Calculated properties

crystal	space group	case	method	computed band gap [eV]	experiment
ordered Hf0.25Ti0.75O2	Cm, No. 8	ε_biax = -2.25% in the (001) plane	DFT (PBE)	2.4	-
Cs4BiTaCl12	R-3m, No. 166	ε_biax = -1% in the (0001) plane	PBE0@PBE	3.0	-
elemental selenium	P3121, No. 152	+2% biaxial (0001) strain at constant perpendicular cell length	HSE06 hybrid DFT	1.2	unstrained Se (grey (trigonal), P3121): band gap 1.8 eV
CoTi	Pm-3m, No. 221	-	rSCAN	0.0	band gap 0 eV (a metal, no gap)
Ba2AgSb	Fm-3m, No. 225	ε_biax = -0.5% in the (110) plane	PBE+D3(BJ)	0.2	-
Zn2ScAl3O8	R-3m, No. 166	ε_biax = +0.8% in the (0001) plane	optB86b-vdW	3.7	-
RbLiIBr	R3m, No. 160	-	DFT (PBE)	3.6	-
B4 magnesium monoxide	-	uniaxial strain ε = +1.6% along [11-20]	HSE06@PBE	4.9	unstrained MgO (rock salt, Fm-3m): band gap 7.83 eV
AuCuBr2	P3m1, No. 156	with the lattice vectors of AuCuCl2	PBEsol0	1.4	-
ordered Rb0.5K0.5Cl	P4/mmm, No. 123	uniaxial strain ε = -2.4% along [001]	PBE0	6.8	-
InGaTe2	I222	+2% biaxial strain in the (010) plane	DFT (PBE)	0.2	-
HfZr4TiN6	Cm, No. 8	ε_biax = -1.2% in the (100) plane	DFT (PBE)	0.0	-
rutile SnO2	P42/mnm	+3% uniaxial strain along [001]	DFT (PBEsol)	0.7	unstrained SnO2 (rutile, P42/mnm): band gap 3.7 eV
ordered Sn0.75Ge0.25O2	Pmm2, No. 25	-	WC	0.2	-
NaHZnSiO4	P212121, No. 19	+2.25% biaxial (100) strain at constant perpendicular cell length	PBE+D3(BJ)	3.5	-
NbAlB4	Pmmm, No. 47	+2.4% biaxial (100) strain at constant perpendicular cell length	r²SCAN+rVV10	0.0	-